Computed values

orthorhombic GeO2 (Ima2) (-1% [100] uniaxial strain) was studied in r2SCAN+SOC, where its mean atomic volume equals 19.3 A^3/atom. As measured, unstrained GeO2 (P42/mnm) has a volume of 9.23 Å³/atom (diffraction).
Al2B3N5 (I-4m2) (at 5 GPa) was studied in r²SCAN, where its mean atomic volume equals 7.4 A^3/atom.
Within r²SCAN, Cs3TaO2S2 (Imm2) is found to have a mean atomic volume of 35.4 A^3/atom.
Within HISS, monoclinic La6As2PSb3 (C2/m) is found to have a mean atomic volume of 31.9 A^3/atom.
Within MACE-MPA-0 (machine-learned potential), orthorhombic IrTi (Cmmm) ((001) biaxial strain, ε = +1.5%) is found to have a mean atomic volume of 15.2 A^3/atom. In the lab, unstrained IrTi (P4/mmm) shows a volume of 15.21 Å³/atom (diffraction).
Within GGA-PBEsol, BaSiF6 (Fm-3m) is found to have a mean atomic volume of 19.4 A^3/atom. In experiments on BaSiF6 (R-3m), the volume is 13.08 Å³/atom (diffraction).
Within HSE06, tetragonal Zr3TaCN3 (P4mm) is found to have a mean atomic volume of 11.7 A^3/atom.
Within PET-OMAD-S (machine-learned potential), cubic HfAg3NaSe4 (P-43m) is found to have a mean atomic volume of 26.9 A^3/atom.
Within PBEsol+D3(BJ), tetragonal AgCs5Cl4 (I4/mmm) is found to have a mean atomic volume of 40.1 A^3/atom.
Within rVV10, monoclinic SnI3 (C2/m) is found to have a mean atomic volume of 46.5 A^3/atom.
tetragonal CuIr (I41/amd) was studied in rev-vdW-DF2, where its mean atomic volume equals 13.2 A^3/atom.
Within PET-MAD-S 1.6 (machine-learned potential), rhombohedral CdRb4P2 (R-3m) is found to have a mean atomic volume of 40.5 A^3/atom.
Within GGA-PBEsol, cubic TaTi3C (Pm-3m) is found to have a mean atomic volume of 14.6 A^3/atom.
Within HSE06+D3(BJ), monoclinic VTiS4 (P2/m) is found to have a mean atomic volume of 17.3 A^3/atom.
Within PET-MAD-S 1.6 (machine-learned potential), cubic PtRh3 (Pm-3m) is found to have a mean atomic volume of 14.1 A^3/atom.
Within r2SCAN+rVV10, orthorhombic Ni3O4 (Cmmm) (remark: not the ground state; doubtful) is found to have a mean atomic volume of 9.3 A^3/atom.